Simulation summary

compound; space group; case; functional; result; experimental value
wurtzite ZnS; P6₃mc, No. 186; point defect N(S), site fraction 1/18; r2SCAN; "lattice constant a 3.764 Å; lattice constant c 6.208 Å; mean distance from the doped site to its 4 nearest neighbours 1.962 Å; change in volume per atom -2.850 %"; -
BaAl4; I4/mmm; -; PBEsol; "lattice constant a 4.519 Å; lattice constant c 11.22 Å; density 3.554 g/cm³; mean distance to the nearest neighbour 2.834 Å; shortest distance between two atoms 2.656 Å"; a = 4.54, c = 11.16 Å (body-centred tetragonal), density = 3.54 g/cm³ (X-ray density)
GeSi5N8; Pm; -; PBE; "lattice constant a 7.718 Å; lattice constant b 2.955 Å; lattice constant c 7.742 Å"; -
MgHg₂Zn₃S₆; Cm, No. 8; point defect Ga(Zn) (site 3 of 3), site fraction 1/6; PBE; "lattice constant a 21.01 Å; lattice constant b 3.993 Å; lattice constant c 6.605 Å; mean distance from the doped site to its 4 nearest neighbours 2.352 Å; change in volume per atom 1.784 %"; -
MoH; P4₂/mmc, No. 131; -; PBEsol; "lattice constant a 2.934 Å; lattice constant c 4.296 Å"; -
ZnSiO₃; Imm2, No. 44; point defect N(O) (site 4 of 4), dopant: N, 16.7%; r2SCAN; "lattice constant a 2.776 Å; lattice constant b 10.84 Å; lattice constant c 5.909 Å; mean distance from the doped site to its 3 nearest neighbours 1.815 Å; change in volume per atom 2.178 %"; -
Si₃C₅; Cm, No. 8; -; rev-vdW-DF2; "lattice constant a 11.83 Å; lattice constant b 3.015 Å; lattice constant c 5.206 Å; density 2.587 g/cm³; mean distance to the nearest neighbour 1.592 Å; β of the conventional cell 93.71 °"; -
Mg; Fm-3m; -; r2SCAN; "lattice constant a 4.488 Å; density 1.786 g/cm³; mean distance to the nearest neighbour 3.173 Å; shortest distance between two atoms 3.173 Å"; Mg (HCP, P63/mmc): density = 1.74 g/cm³ (298 K)
ordered Cd₀.₇₅Zn₀.₂₅S; P4̄3m, No. 215; point defect In(Zn), dopant: In, 12.5%; LDA; "lattice constant a 5.679 Å; mean distance from the doped site to its 4 nearest neighbours 2.510 Å; change in volume per atom 1.353 %"; -
ordered Ga₁.₅Al₀.₅O₃; R3, No. 146; point defect Ge(Ga) (site 2 of 3), dopant: Ge, 16.7%; r2SCAN; "lattice constant a 4.961 Å; lattice constant c 13.50 Å; mean distance from the doped site to its 6 nearest neighbours 2.103 Å; change in volume per atom 2.615 %"; -
Ba3S2Se; P-6m2; La substituting for Ba (next to 3 S and 3 Se), 8.33% La; r2SCAN; "lattice constant a 4.486 Å; lattice constant c 11.50 Å; mean distance from the doped site to its 6 nearest neighbours 3.047 Å; change in volume per atom -2.348 %"; -
FeSi-type CoSi; -; point defect Fe(Co), site fraction 1/16; PBE; "lattice constant a 4.432 Å; mean distance from the doped site to its 13 nearest neighbours 2.535 Å; change in volume per atom 0.118 %"; -
Si₄C; I4̄m2, No. 119; point defect Sb(Si) (site 5 of 5), dopant: Sb, 2.5%; r2SCAN; "lattice constant a 3.537 Å; lattice constant c 25.48 Å; mean distance from the doped site to its 4 nearest neighbours 2.471 Å; change in volume per atom 1.216 %"; -
ordered CuCl₀.₇₅Br₀.₂₅; P3m1, No. 156; point defect Mg(Cu) (site 2 of 4), dopant: Mg, 25%; PBEsol; "lattice constant a 3.737 Å; lattice constant c 13.89 Å; mean distance from the doped site to its 4 nearest neighbours 2.784 Å; change in volume per atom 7.554 %"; -
calcite-type GaBO₃; R3̄c, No. 167; point defect Si(B), site fraction 1/8; r2SCAN; "lattice constant a 4.607 Å; lattice constant c 14.46 Å; mean distance from the doped site to its 3 nearest neighbours 1.669 Å; change in volume per atom 3.415 %"; -
MgCd5Se6; P3m1; -; r2SCAN; "lattice constant a 4.321 Å; lattice constant c 21.11 Å"; -
Zr₂TaWC₄; P1̄, No. 2; -; PBEsol; "lattice constant a 3.187 Å; lattice constant b 5.519 Å; lattice constant c 5.552 Å; density 10.73 g/cm³; mean distance to the nearest neighbour 2.229 Å; mean distance from Ta to its 6 nearest neighbours 2.220 Å"; -
NiSi; -; thin (100)-oriented layer, approximately 10 Å thick; LDA; "lattice constant a 3.354 Å; lattice constant b 5.472 Å; mean distance to the nearest neighbour 2.247 Å; height between the outermost atoms 9.154 Å"; -
BaTaO3; Pm-3m; Nb substituting for Ta, 25% Nb; r2SCAN; "lattice constant a 4.098 Å; mean distance from the doped site to its 6 nearest neighbours 2.078 Å; change in volume per atom 0.193 %"; -
ordered Sn₀.₅Ge₀.₂₅Si₀.₂₅; R3m, No. 160; -; PBEsol; "lattice constant a 4.281 Å; lattice constant c 20.96 Å"; -
froodite (Bi₂Pd); -; -; PBE; "lattice constant a 12.94 Å; lattice constant b 4.342 Å; lattice constant c 5.735 Å; density 11.09 g/cm³; mean distance to the nearest neighbour 2.885 Å; β of the conventional cell 102.8 °"; a = 12.74, b = 4.25, c = 5.665 Å (X-ray diffraction, on the paper's own axes), density = 11.5 g/cm³ (froodite, synthetic, measured)
InGa3Al2Sb6; P3m1; Pb substituting for Ga (site 3 of 3), 1 in 9; PBEsol; "lattice constant a 4.428 Å; lattice constant c 21.52 Å; mean distance from the doped site to its 4 nearest neighbours 2.922 Å; change in volume per atom 1.986 %"; -
Ta₃Al₅; P4/mmm, No. 123; point defect Si(Al) (next to 8 Al and 4 Ta), dopant: Si, 5%; r2SCAN; "lattice constant a 3.944 Å; lattice constant c 8.270 Å; mean distance from the doped site to its 12 nearest neighbours 2.801 Å; change in volume per atom -0.312 %"; -
ordered In₀.₄Ga₀.₂Al₀.₄As; Cm, No. 8; point defect Se(As) (next to 1 Al and 3 In), site fraction 1/15; PBE; "lattice constant a 7.300 Å; lattice constant b 4.196 Å; lattice constant c 17.28 Å; mean distance from the doped site to its 4 nearest neighbours 2.684 Å; change in volume per atom 1.275 %"; -
La₄BiSb₃; Pm3̄m, No. 221; -; r2SCAN; lattice constant a 6.586 Å; -
ordered TiPtSi₀.₅Ge₀.₅; P4̄m2, No. 115; -; r2SCAN; "lattice constant a 4.175 Å; lattice constant c 5.912 Å"; -
LiGaS₂; R3m, No. 160; -; PBE; "lattice constant a 3.607 Å; lattice constant c 19.57 Å; density 3.179 g/cm³; mean distance to the nearest neighbour 2.436 Å; shortest distance between two atoms 2.419 Å"; LiGaS2 (Pna21): density = 2.94 g/cm³ (calculated X-ray density)
SrPd₂Ge₂; I4/mmm, No. 139; point defect As(Ge), dopant: As, 25%; r2SCAN; "lattice constant a 4.403 Å; lattice constant c 10.25 Å; mean distance from the doped site to its 5 nearest neighbours 2.583 Å; change in volume per atom -0.233 %"; -
PdNi3Si4; Pm; -; PBE; "lattice constant a 5.311 Å; lattice constant b 3.371 Å; lattice constant c 5.789 Å; β of the conventional cell 90.27 °"; -
WMoSSe3; P3m1; Cl substituting for Se (site 2 of 3), 1 in 12; PBE+D3(BJ); "lattice constant a 3.232 Å; lattice constant c 12.57 Å; mean distance from the doped site to its 3 nearest neighbours 2.516 Å; change in volume per atom -1.062 %"; -
Zr₂CN; P3̄m1, No. 164; point defect B(C) (site 2 of 2), site fraction 1/9; PBE; "lattice constant a 3.302 Å; lattice constant c 16.15 Å; mean distance from the doped site to its 6 nearest neighbours 2.374 Å; change in volume per atom 0.616 %"; -
ordered In₀.₅Ga₀.₅Se; -; point defect Pb(In) in a sheet, site fraction 1/9; PBEsol; "lattice constant a 3.886 Å; height between the outermost atoms 5.230 Å; mean distance from the doped site to its 4 nearest neighbours 2.774 Å; change in area per atom 1.130 %"; -